| compound | symmetry | system | functional | remark | result | expt. |
|---|---|---|---|---|---|---|
| LaLuTa2O8 | C2 | - | DFT (PBE) | - | minimum distance from O to its nearest neighbors 1.873 Å; maximum first-shell O–neighbour separation r_max 1.965 Å | - |
| NiPtMnFe3 | #99 | (001) plane strained biaxially by -2.25% | PET-OMat-S (machine-learned potential) | - | strain energy per atom 12.21 meV atom⁻¹; avg. in-plane stress (+ = tension) -8.257 GPa | - |
| InGaCuO4 | R3m | -1.5% uniaxial strain along [11-20] | r2SCAN+D4 | - | DOS within ~0.2 eV of E_F 0.178 states/eV per atom; spin polarisation near the Fermi level -95.78 %; maximum spin magnetic moment on a single atom 0.672 Bohr magnetons | - |
| GeSi2C3 | P3m1 | - | DFT (PBE) | - | formation energy per atom 0.13 eV/atom | - |
| TiVSi2 | Pmm2 | +2.4% biaxial strain in the (010) plane | r2SCAN meta-GGA | doubtful | strain energy per atom 7.762 meV atom⁻¹ | - |
| Ge3Si3N8 | #174 | (0001) plane strained biaxially by -2.25% | AM05 | - | effective mass of electrons 0.40 m0 | - |
| Ga2Al5As7 | C2 | C2 order with 43% unlike pairs | DFT (PBEsol) | - | energy relative to the C2 ordering with 48% unlike pairs -0.195 meV atom⁻¹ | - |
| chalcopyrite ZnGeAs2 | I-42d | -0.5% biaxial strain in the (110) plane | DFT (PBEsol) | - | cell volume per atom 22.3 Å³ per atom | unstrained ZnGeAs2 (I-42d): volume 22.40 Å³/atom (diffraction) |
| MnSiO3 | R3c | at 2.5 GPa | r2SCAN meta-GGA | - | maximum spin magnetic moment on a single atom 4.541 Bohr magnetons | - |
| Li7NaO4 | #215 | sheared by +3% between the [110] and [001] axes | PBE+D3 | - | theoretical VBM–CBM gap 4.42 eV | - |
| Ge3Si5 | Cm | - | DFT (PBEsol) | - | minimum distance from Si to its nearest neighbors 2.352 Å; maximum first-shell Si–neighbour separation r_max 2.401 Å | - |
| MoSeTe | Pm | - | r2SCAN meta-GGA | - | effective mass of electrons 0.67 m0 | - |
| Co7Zn3Ga4 | R3 | - | DFT (PBE) | - | magnetic moment 0.46 μB/atom | - |
| Cs2SnPbCl3Br3 | Pm | at 3 GPa | LAK | - | effective mass of electrons 0.22 m0 | - |
| zinc monoxide (ZnO) | - | isolated sheet | DFT (PBEsol) | - | electron affinity (EA) 3.45 eV | - |
| AlAgSSe | #160 | - | HSEsol | - | theoretical VBM–CBM gap 0.37 eV | - |
| Cr2YLaO6 | #146 | uniaxial [0001] strain of +1% | DFT (PBE) | - | magnetic moment 0.00 μB/atom | - |
| BaFe2ZrO6 | P4/mmm | - | PET-OMat-S (machine-learned potential) | - | B_0 147 GPa | - |
| WSe3 | Pm-3m | - | r2SCAN meta-GGA | - | DOS within ~0.2 eV of E_F 0.661 states/eV per atom; mean magnitude of the group velocity on the Fermi surface 5.911 10⁵ m/s; shear modulus (VRH average) 33.26 GPa; E_VRH 88.07 GPa; elastic modulus C11 178.0 GPa; elastic modulus C12 36.07 GPa | - |
| SnHfSi2O8 | #119 | - | DFT (PBEsol) | - | theoretical lowest direct band-gap energy E_dir 2.571 eV | - |
| Hf2Li6O7 | #15 | (001) plane strained biaxially by +1.5% | DFT (PBE) | doubtful | m_h* (harmonic average over directions) 1.293 m0 | - |
| Sc4InN5 | C2/m | +2% uniaxial strain along [100] | DFT (PBE) | - | cell volume per atom 12.0 Å³ per atom | - |
| Al4SbAs3 | P-43m | - | BLYP | - | lowest zone-centre optic mode frequency (negative when imaginary) 92.78 cm-1 | - |
| InMg6LiO8 | #123 | - | MACE-MPA-0 (machine-learned potential) | - | cell volume per atom 10.1 Å³ per atom | - |
| stannous selenide (SnSe) | #194 | - | revPBE | - | DOS within ~0.2 eV of E_F 0.133 states/eV per atom | - |
| TaSiC2 | #186 | uniaxial [1-100] strain of +1.5% | DFT (PBE) | - | mean transverse normal strain -0.326 % | - |
| CuRb3O2 | #14 | sheared by +4.5% between the [100] and [010] axes | PET-MAD-S 1.6 (machine-learned potential) | - | strain energy per atom 1.802 meV atom⁻¹; τ 0.542 GPa | - |
| niobium monophosphide (NbP) | #187 | - | PET-MAD-S 1.6 (machine-learned potential) | - | cell volume per atom 16.0 Å³ per atom | - |
| GaIn2Sb3 | #6 | uniaxial [001] strain of -3% | DFT (PBE) | - | unit-cell parameter a 8.024 Å; b lattice parameter 4.632 Å; lattice parameter c 10.91 Å; density ρ 5.441 g/cc; average distance from each atom to its closest neighbor 2.754 Å; minimum distance from In to its nearest neighbors 2.820 Å | - |
| Ga2Al2PAs3 | Cm | +1% uniaxial strain along [100] | PBE+D4 | - | m_h* (harmonic average over directions) 0.185 m0 | - |
| Ga3InSe2S2 | #156 | (0001) plane strained biaxially by +1% | PET-OMat-S+D3(BJ) (machine-learned potential) | - | strain energy per atom 1.623 meV atom⁻¹; avg. in-plane stress (+ = tension) 1.061 GPa | - |
| GeSi7 | #38 | uniaxial [001] strain of -0.5% | CHGNet 0.3.0 (machine-learned potential) | - | strain energy per atom 0.115 meV atom⁻¹; uniaxial stress (tension positive) -0.332 GPa | - |